Within r²SCAN+SOC, YGaSnSi (space group P4/mmm) is found to have an average volume per atom of 21.1 A^3/atom.
Within EAM (force field), MoCo2Pt (space group I4/mmm) (under 10 GPa) (remark: doubtful) is found to have an average volume per atom of 12.5 A^3/atom.
Ga4AlBAs6 (space group P3m1) ((11-20) biaxial strain, ε = -1%) was studied in SevenNet-0 (machine-learned potential), where its average volume per atom equals 21.6 A^3/atom.
Zr6CuSn (space group Pm-3) ([111] axis strained uniaxially by +1%) was studied in GGA-PBEsol, where its average volume per atom equals 20.4 A^3/atom.
Within EAM (force field), CuAg (space group Pmma) is found to have an average volume per atom of 14.9 A^3/atom.
Within GGA-PBEsol, Sc4AuCu2Ga (space group R-3m) is found to have an average volume per atom of 17.6 A^3/atom.
WCr10 (space group C2/m) ((010) biaxial strain, ε = +1%) was studied in HSE, where its average volume per atom equals 11.8 A^3/atom.
In experiments on C14H30Cl2N4O8 (P1) at ambient pressure, the volume is 8.63 Å³/atom (293 K, diffraction). Within rVV10, C14H30Cl2N4O8 (space group P1) (under 2 GPa) is found to have an average volume per atom of 7.6 A^3/atom.
Within MACE-MPA-0 (machine-learned potential), MnNi5Cu6 (space group Immm) (under 6 GPa) is found to have an average volume per atom of 11.3 A^3/atom.
EuPd6Bi (space group Cmmm) was studied in SevenNet-l3i5 (machine-learned potential), where its average volume per atom equals 18.1 A^3/atom.
KSc2NbO6 (space group R3) was studied in DFT-LDA, where its average volume per atom equals 12.2 A^3/atom.
Within r²SCAN, BaMgSn2O6 (space group R3) is found to have an average volume per atom of 13.2 A^3/atom.
WAu5 (space group P-62m) was studied in EAM (force field), where its average volume per atom equals 17.3 A^3/atom.
As measured, C5H5N3O (P-1) has a volume of 9.55 Å³/atom (10 K, diffraction). Within r²SCAN+rVV10, C5H5N3O (space group P-1) is found to have an average volume per atom of 9.2 A^3/atom.
Within SOGGA, Cd2Pb3Sn3S8 (space group Pmm2) (+0.5% uniaxial strain along [100]) is found to have an average volume per atom of 23.1 A^3/atom.
Within MS2, MgC2 (space group P42/mnm) (+1.6% biaxial strain in the (001) plane) is found to have an average volume per atom of 12.8 A^3/atom.
Within GGA-PBEsol, Ga2Al3N3P2 (space group R3m) is found to have an average volume per atom of 14.1 A^3/atom.
In the lab, unstrained RuGa (Pm-3m) shows a volume of 13.64 Å³/atom (diffraction). Within optB88-vdW, B2 RuGa ((001) biaxial strain, ε = -0.75%) is found to have an average volume per atom of 14.0 A^3/atom.
Within GGA-PBEsol, Na2AgBiS4 (space group P4/n) (P-4-ordered, unlike-pair fraction 33%) is found to have an average volume per atom of 22.4 A^3/atom.
Within GGA-PBEsol, SrCu7O12 (space group Im-3) is found to have an average volume per atom of 9.6 A^3/atom.
Within r²SCAN+rVV10, MoZrTiSe6 (space group Cm) is found to have an average volume per atom of 22.3 A^3/atom.
Within SOGGA, CuAgP2N4 (space group I-4) is found to have an average volume per atom of 10.1 A^3/atom.
Within rVV10, alpha-O ([010] axis strained uniaxially by +2%) (remark: doubtful: two programs disagree under rVV10) is found to have an average volume per atom of 17.5 A^3/atom.
Within HSE, InCo2AsP (space group Fmm2) is found to have an average volume per atom of 14.3 A^3/atom.